Simulation summary

BaCaTi2O6 [P4/mmm], +1.6% uniaxial strain along [110] / DFT-r2SCAN / electron band mass 0.63 m_e
SnSi4C5 [Imm2] / GFN1-xTB (tight binding) (remark: doubtful) / electron band mass 0.43 m_e
In4TeSeS2 [Fmm2, no. 42] / DFT-r2SCAN (remark: doubtful: the gap is so narrow that the bands may be inverted) / electron band mass 0.41 m_e
cubic diamond (C) / PBE+D3 (remark: doubtful: the result may have an error that comes from the set-up or the analysis) / electron band mass 0.40 m_e; vs lab value: electron mass = 0.386 m_e (diamond, single crystal, conductivity, time-resolved cyclotron resonance)
Al2O3 [Pna21], +2% biaxial strain in the (001) plane, other dimensions held / DFT-PBEsol / electron band mass 0.35 m_e
Ba2ZrTiO6 [Amm2] / rSCAN (remark: doubtful: the result may have an error that comes from the set-up or the analysis) / electron band mass 1.32 m_e
Sn2SSe3 [P-3m1, no. 164], +0.5% biaxial strain in the (0001) plane / r2SCAN+D3(BJ) / electron band mass 0.36 m_e
Sc3InN4 [R-3m, no. 166] / WC / electron band mass 0.40 m_e
NaInPI [R3m] / optB88-vdW / electron band mass 0.37 m_e
4H-SiC, +3% uniaxial strain along [0001] / GFN1-xTB (tight binding) / electron band mass 0.53 m_e; vs lab value: unstrained SiC (4H, P63mc): electron mass = 0.36 m_e (conductivity)
ZrGeO4 [P2/c] / DFT-PBE (remark: doubtful) / electron band mass 1.41 m_e
LaLuAl2O6 [I-42m, no. 121] / DFT-PBEsol / electron band mass 0.71 m_e
Mg3ZnF8 [Immm] / DFT-PBEsol / electron band mass 0.54 m_e
cubic SnO2 [Pa-3, no. 205] / DFT-PBEsol / electron band mass 0.09 m_e; vs lab value: SnO2 (P42/mnm): electron mass = 0.3 m_e (density-of-states)
ScYAl2O6 [P-3m1, no. 164] / DFT-PBEsol / electron band mass 0.42 m_e
Al3B5N8 [Imm2, no. 44], at 3 GPa / vdW-DF-C09 / electron band mass 0.82 m_e
TaVSe5 [Pm, no. 6] / DFT (LDA) (remark: doubtful: the gap is so narrow that the bands may be inverted) / electron band mass 1.52 m_e
normal spinel MnGa2O4 / DFT-PBE (remark: not the ground state) / electron band mass 0.19 m_e
SrTi2GeO6 [P4/mmm, no. 123] / DFT-PBEsol (remark: doubtful) / electron band mass 0.57 m_e
AlInO3 [R3c, no. 161], at 5 GPa / DFT-PBE / electron band mass 0.29 m_e
ScGaAl2N4 [P-42m, no. 111] / DFT-PBEsol / electron band mass 0.31 m_e
W3MoSe8 [P-6m2] / r2SCAN+rVV10 (remark: doubtful) / electron band mass 0.57 m_e
Pb2ZnI6 [P3m1, no. 156] / DFT (LDA) / electron band mass 0.48 m_e
cubic SrTiO3 [Pm-3m], -1% uniaxial strain along [001] / DFT-r2SCAN / electron band mass 0.60 m_e; vs lab value: SrTiO3 (Pm-3m): electron mass = 1.5 mₑ (a cyclotron mass, at a low temperature, by quantum oscillations, on electron-doped single crystals)